Simulation summary

| Formula | Space group | System | Theory | Remark | V/N [Å^3/atom] | experiment |
|---|---|---|---|---|---|---|
| monoclinic ordered TiSi0.5Ge0.5 | C2/m, No. 12 | +2.4% biaxial strain parallel to (001) | PET-MAD-S 1.6 (machine-learned potential) | - | 16 | - |
| cubic RuSi2 | Fm-3m, No. 225 | - | GGA-PBE | - | 15 | - |
| tetragonal TaO2F | P4/mmm, No. 123 | +1.5% strain applied along the [110] axis | GGA-PBEsol | - | 15 | - |
| trigonal Ti4Mo2CN | P-3m1, No. 164 | under 2 GPa | PET-MAD-S 1.6 (machine-learned potential) | - | 13 | - |
| reidite (ZrSiO4) | - | -1% biaxial strain parallel to (001) | SevenNet-0+D3(BJ) (machine-learned potential) | - | 10 | unstrained ZrSiO4 (I41/a): volume 9.81 Å³/atom (diffraction) |
| HfSi4C3Ge2 | R3m | - | rev-vdW-DF2 | - | 14 | - |
| rhombohedral PdIn | R-3m, No. 166 | - | SevenNet-0 (machine-learned potential) | - | 19 | - |
| rhombohedral ordered ZnS0.5Se0.5 | R3m, No. 160 | - | GGA-PBEsol | - | 21 | - |
| trigonal TiPtSe4 | P-3m1, No. 164 | -1% biaxial strain parallel to (0001) | rev-vdW-DF2 | - | 21 | - |
| orthorhombic ordered Sn0.5Ge0.5 | Imm2, No. 44 | +1% strain applied along the [010] axis | GGA-PBEsol | - | 29 | - |
| SnGeSi4 | Imm2 | +0.5% biaxial strain in the (001) plane | GFN1-xTB (tight binding) | - | 24 | - |
| tetragonal Cu2PbGeS4 | I-4, No. 82 | -2.4% biaxial strain parallel to (001) | GGA-PBEsol | - | 21 | - |
| In2AlP3 | P3m1 | - | GGA-PBE | - | 24 | - |
| tetragonal InAl2As3 | I-4m2, No. 119 | - | GGA-PBEsol | - | 25 | - |
| tetragonal ZrTi2N3 | I4/mmm, No. 139 | -1.5% strain applied along the [100] axis | MACE-MPA-0 (machine-learned potential) | - | 11 | - |
| Cu2ZnSnO4 | P4mm | - | vdW-DF-C09 | doubtful: it relaxed to a cell whose proportions differ from the given one's by over 8% | 13 | - |
| trigonal ordered ReS0.5SeTe0.5 | P3m1, No. 156 | - | rVV10 | - | 22 | - |
| NbZr2O6 | Immm | at 4 GPa | GGA-PBEsol | - | 10 | - |
| monoclinic Ca6Mn2Sn7 | C2/m, No. 12 | - | GGA-PBE | - | 28 | - |
| monoclinic LaScTa2O8 | Cm, No. 8 | - | GGA-PBEsol | - | 13 | - |
| rhombohedral ordered AlP0.25As0.5Sb0.25 | R3m, No. 160 | - | LDA | - | 23 | - |
| orthorhombic ordered Mg0.25Zn0.75Te | Amm2, No. 38 | +0.75% biaxial strain parallel to (001) | r²SCAN | - | 30 | - |
| cubic perovskite CaHfO3 | - | under 3 GPa | PET-OMat-S+D3(BJ) (machine-learned potential) | - | 13 | - |
| Ga3AlO6 | Cm | +0.8% biaxial strain in the (001) plane | PET-OMat-S (machine-learned potential) | - | 11 | - |
| cubic SnTe | - | - | GGA-PBE | - | 33 | volume 31.11 Å³/atom (diffraction) |
| orthorhombic Ca2AgPb | Amm2, No. 38 | - | GGA-PBEsol | - | 27 | - |
| rock-salt BaTe | Fm-3m, No. 225 | - | GGA-PBEsol | - | 42 | volume 42.62 Å³/atom (diffraction) |
| monoclinic LaCuSTe | P21/c, No. 14 | +0.75% biaxial strain parallel to (010) | r²SCAN | - | 24 | unstrained LaCuSTe (P21/c): volume 23.46 Å³/atom (153 K, diffraction) |
| trigonal Mg3Se2Te | P3m1, No. 156 | - | r²SCAN | - | 29 | - |
| monoclinic Mg2ZnO3 | C2/c, No. 15 | - | rigid-ion Morse (force field) | - | 9 | - |
| monoclinic Ga2Al2GeO8 | Cm, No. 8 | +1.6% biaxial strain parallel to (001) | GGA-PBE | - | 11 | - |
| orthorhombic ZrO2 | Pca21, No. 29 | -1.6% strain applied along the [001] axis | r2SCAN+rVV10 | - | 11 | unstrained ZrO2 (Pca21): volume 11.28 Å³/atom (diffraction) |